Computed values

PET-OMat-S (machine-learned potential) predicts that tetragonal La<sub>2</sub>CoVO<sub>6</sub> [P4/mmm, tetragonal] has an elastic constant C44 of 47.21 GPa, a Poisson's ratio (Hill average) of 0.306, a longitudinal speed of sound in a polycrystal of 5.736 km/s, a transverse speed of sound in a polycrystal of 3.031 km/s and an elastic Debye temperature of 440.4 K.

GGA-PBE gives monoclinic Ca<sub>2</sub>VN<sub>3</sub> [C2/c, monoclinic] a theoretical smallest direct gap of 1.864 eV.

LDA gives monoclinic Ta<sub>2</sub>WS<sub>6</sub> [Cm, monoclinic] (+2.25% biaxial strain in the (001) plane) a density of states within about 0.2 eV of the Fermi level of 0.560 states/eV per atom.

PW91 gives tetragonal WS<sub>3</sub> [P4/ncc, tetragonal] (remark: doubtful: it includes the strain energy of another functional's geometry) an energy relative to the P6/mmm structure of -266.4 meV/atom.

GGA-PBE predicts that hexagonal Pb<sub>2</sub>CGe [P6<sub>3</sub>mc, hexagonal] (+3.6% uniaxial strain along [1-100], other dimensions held) has a density of states within about 0.2 eV of the Fermi level of 0.410 states/eV per atom, an energy relative to the unstrained cell of 6.447 meV/atom and a uniaxial stress, positive in tension of 2.287 GPa.

MACE-MPA-0 (machine-learned potential) gives rhombohedral Ga<sub>3</sub>In<sub>2</sub>N<sub>5</sub> [R-3m, rhombohedral] a formation energy of 0.12 eV/atom.

LDA gives trigonal Ga<sub>2</sub>AlSb<sub>3</sub> [P3m1, trigonal] a theoretical smallest direct gap of 0.361 eV.

GGA-PBEsol gives PtSbS3 [C2/m] a density of states within about 0.2 eV of the Fermi level of 0.322 states/eV per atom.

GGA-PBE gives tetragonal CsPbClBr<sub>2</sub> [P4/mmm, tetragonal] (-4.5% uniaxial strain along [100]) a lattice constant c of 12.11 Å, a density of 4.423 g/cm³, a mean distance to the nearest neighbour of 3.122 Å, a shortest distance from Br to its first shell of neighbours of 2.806 Å, a longest distance from Br to its first shell of neighbours of 3.048 Å and a mean transverse strain of 0.665 %.

GGA-PBE predicts that cubic V<sub>6</sub>Co<sub>6</sub>C [Fd-3m, cubic] has a formation energy of -0.19 eV/atom.

GGA-PBEsol predicts that monoclinic V<sub>2</sub>SeTe [C2/m, monoclinic] (remark: doubtful) has a lattice constant a of 13.50 Å.

LDA gives layered LiNbO<sub>2</sub> (+3% biaxial strain in the (0001) plane, other dimensions held) (remark: doubtful) an electron effective mass of 1.53 m_e.

r²SCAN predicts that hexagonal Ta<sub>9</sub>Co<sub>2</sub>S<sub>6</sub> [P-62m, hexagonal] has a theoretical band gap of 0.00 eV.

vdW-DF2 predicts that InB3N4 [C2/m] has a formation energy of -0.72 eV/atom.

GGA-PBE gives hexagonal MoSeTe [P-6m2, hexagonal] (remark: doubtful) a hole mass (harmonic mean over directions) of 0.984 m_e.

r²SCAN+D3(BJ) predicts that gray Se (+1% uniaxial strain along [11-20]) (remark: doubtful) has a lattice constant a of 4.312 Å. As measured, unstrained Se (hexagonal A8, P3121) has a = 4.366, c = 4.954 Å.

PBE+D3(BJ) predicts that LaIBr [P-3m1] (P-3m1 order with 25% unlike pairs) has a formation energy of -1.83 eV/atom.

rev-vdW-DF2 gives SnSi2C3 [Imm2] a density of states within about 0.2 eV of the Fermi level of 0.272 states/eV per atom.

LDA predicts that rhombohedral GeBiSbSe<sub>4</sub> [R3m, rhombohedral] has an electron effective mass of 0.15 m_e.

MACE-MPA-0 (machine-learned potential) predicts that orthorhombic Pb<sub>8</sub>S<sub>3</sub>Se<sub>5</sub> [Pmmm, orthorhombic] has an energy relative to the Pm order of 1.891 meV/atom.

PET-MAD-S 1.6+D3(BJ) (machine-learned potential) gives orthorhombic InAlPAs [Pmm2, orthorhombic] (-1.2% biaxial strain in the (001) plane) a volume of 23.6 Å³/atom.

LDA gives hexagonal WMoBi<sub>2</sub>Cl<sub>2</sub> [P-6m2, hexagonal] a density of states within about 0.2 eV of the Fermi level of 1.060 states/eV per atom and a largest spin moment on one atom of 0.000 μB.

GGA-PBEsol predicts that Zr2HfCN2 [I4/mmm] (remark: doubtful: it includes the strain energy of another functional's geometry) has a formation energy of -1.67 eV/atom.

SevenNet-0 (machine-learned potential) predicts that tetragonal Li<sub>2</sub>Cu<sub>4</sub>BiAsO<sub>8</sub> [P4mm, tetragonal] (remark: without LO-TO splitting) has a highest zone-center phonon of 503 cm-1.

LDA predicts that tetragonal La<sub>2</sub>ScAlO<sub>6</sub> [P4/mmm, tetragonal] (at 4.5 GPa) has a volume of 11.4 Å³/atom.

PBE+D3(BJ) gives hexagonal InS [P-6m2, hexagonal] a volume of 26.0 Å³/atom. Measurements on InS (Pnnm) find a volume of 23.29 Å³/atom (diffraction).

GGA-PBE predicts that an atomically thin sheet of PtS<sub>2</sub> (remark: without LO-TO splitting) has a highest zone-center phonon of 329 cm-1.

GGA-PBEsol predicts that Ni2GeSi [P21/m] (-1.6% biaxial strain in the (100) plane) has a longest distance from Ge to its first shell of neighbours of 2.774 Å and a strain normal to the (100) plane of 1.990 %.

PET-OMat-S (machine-learned potential) predicts that γ′-Ni<sub>3</sub>Al has a volume of 11.2 Å³/atom.

GGA-PBEsol predicts that trigonal In<sub>2</sub>PSb [P3m1, trigonal] has a shear modulus (Hill average) of 23.47 GPa, a Young's modulus (Hill average) of 61.11 GPa, an elastic constant C11 of 85.70 GPa, an elastic constant C12 of 36.73 GPa, an elastic constant C13 of 29.95 GPa and an elastic constant C33 of 98.71 GPa.

GFN1-xTB (tight binding) gives wurtzite GaP [P6<sub>3</sub>mc, hexagonal] (+1.5% biaxial strain in the (11-20) plane) a lowest optical phonon at the zone centre (negative if imaginary) of 73.41 cm⁻¹.

LDA gives GeMnO<sub>3</sub> ilmenite (remark: not the ground state) a magnetic moment of 1.00 μB/atom.